Calculated properties

TaMoS2Se2, sheet, +0.5% biaxial strain in its plane
functional: r2SCAN meta-GGA
E_vac − E_F: 5.74 eV

MgP2Cr2O10 (P1), on the lattice of MgP2Mo2O10
functional: DFT (PBE)
net spin moment: 0.27 μB per atom

HfTiO4 (P-4m2)
functional: HSE06 hybrid DFT
computed energy gap: 3.88 eV
experiment: HfTiO4 (orthorhombic, Pbcn): optical gap = 3.42 eV (film, annealed, indirect allowed transition, XPS Hf:Ti 0.38:0.62, optical absorption)

MoReSe3Te (#156)
functional: rev-vdW-DF2
computed energy gap: 0.00 eV

Fe-Co-Pt-Ni compound FeCoPtNi (#47)
functional: BLYP
density of states N(E) averaged over approximately E_F ± 0.2 eV: 0.680 states/eV per atom
Fermi velocity averaged over the Fermi surface: 3.830 10⁵ m/s
spin polarisation near the Fermi level: -34.63 %
maximum local spin moment: 2.815 Bohr magnetons

zinc-blende GaAs (F-43m), +1.5% biaxial strain in the (001) plane
functional: DFT (PBEsol)
strain energy: 3.334 meV/atom
average in-plane stress (σ_xx + σ_yy)/2 (tensile > 0): 1.633 GPa

zinc-blende GeSn
functional: DFT-LDA
total-energy difference E − E_I-4m2: -86.88 meV/atom

rock-salt magnesia, -0.75% uniaxial strain along [110]
functional: DFT (PBE)
static dielectric constant: 10.5
experiment: unstrained MgO (Fm-3m): static permittivity = 9.65 (298 K, dielectric measurement)

VO2 (vanadium dioxide) (#87), spins alternating (001) planes
functional: DFT (PBE)
average volume per atom: 12.3 Å³/atom
experiment: VO2 (P21/c): volume = 9.84 Å³/atom (diffraction)

GeO16Si6Sn (#5), -2% biaxial strain in the (010) plane
functional: PET-OMat-S (machine-learned potential)
average volume per atom: 15.4 Å³/atom

Ti2NbN3 (titanium niobium nitride) (#71)
functional: DFT (PBE)
longest center-to-vertex distance in the N coordination polyhedron: 2.203 Å

O6SSr3, freestanding sheet
functional: GLLB-SC
computed energy gap: 6.67 eV

VNbO4 (vanadium niobium oxide) (#65)
functional: MS2
density of states N(E) averaged over approximately E_F ± 0.2 eV: 0.304 states/eV per atom
spin polarisation near the Fermi level: 72.26 %
maximum local spin moment: 1.653 Bohr magnetons

WS2 (tungsten disulphide), freestanding sheet, -1% biaxial strain in its plane
functional: SevenNet-0 (machine-learned potential)
strain energy: 3.182 meV/atom
average in-plane stress (tensile positive): -1.772 N/m

Ge2SbTaTe5 (#156)
functional: rev-vdW-DF2
average volume per atom: 28.5 Å³/atom

ClMn2P (#8), +2.4% biaxial strain in the (001) plane
functional: DFT (PBE)
density of states N(E) averaged over approximately E_F ± 0.4 eV: 0.650 states/eV per atom
maximum local spin moment: 3.428 Bohr magnetons

TiMoAlC (titanium molybdenum aluminum carbide) (#164)
functional: r2SCAN meta-GGA
average volume per atom: 13.5 Å³/atom

GeO4Sn (#31), +1% biaxial strain in the (010) plane
functional: vdW-DF-cx
computed energy gap: 0.24 eV

HfZrSiGeO8 (I-4m2), -1.5% uniaxial strain along [110]
functional: DFT (PBE)
strain energy: 1.244 meV/atom
uniaxial stress (tension positive): -2.148 GPa

GeO4Si (#4), -3% biaxial strain in the (001) plane
functional: DFT (PBE)
strain energy: 4.188 meV/atom
average in-plane stress (σ_xx + σ_yy)/2 (tensile > 0): -1.340 GPa

AlB2 (aluminum diboride) (#191), -1.5% biaxial strain in the (0001) plane
functional: DFT (PBEsol)
average volume per atom: 8.2 Å³/atom

MgS (magnesium sulphide) (#186)
functional: WC
computed energy gap: 3.30 eV

rock-salt GeC (Fm-3m)
functional: DFT-LDA
remark: doubtful: it includes the strain energy of another functional's geometry
total-energy difference E − E_P63/mmc: 268.4 meV/atom

FeKO6Te2 (#186)
functional: PBE+U
maximum local spin moment: 4.320 Bohr magnetons

TaNbN2 (tantalum niobium nitride) (#44)
functional: DFT-LDA
density of states N(E) averaged over approximately E_F ± 0.4 eV: 0.097 states/eV per atom

6H-silicon carbide (#186), started as P63mc (form 1)
functional: WC
remark: doubtful: it includes the strain energy of another functional's geometry
total-energy difference E − E_R3m: -0.45 meV/atom

In2Ga2SeTe3 (Fmm2)
functional: DFT (PBE)
remark: without LO-TO splitting
highest optical phonon frequency at Γ: 234 cm-1

α-Sn (Fd-3m), at 1 GPa
functional: r²SCAN+D3(BJ)
density of states N(E) averaged over approximately E_F ± 0.2 eV: 0.018 states/eV per atom

Fe3CoMn3 (Cm), +0.5% biaxial strain in the (100) plane
functional: DFT (PBEsol)
remark: doubtful
average volume per atom: 10.1 Å³/atom

GaAlAs2 (gallium aluminum arsenide) (#156), P3m1 order with 17% unlike pairs
functional: DFT (PBE)
ΔE_f: -0.40 eV per atom

SSb2SeTe, freestanding sheet
functional: PBE+D3(BJ)
lowest Γ-point phonon frequency excluding acoustic modes (imaginary reported as negative): 49.15 cm-1

PbMgZr2O6 (lead magnesium zirconium oxide) (#123)
functional: MACE-MPA-0 (machine-learned potential)
average volume per atom: 14.5 Å³/atom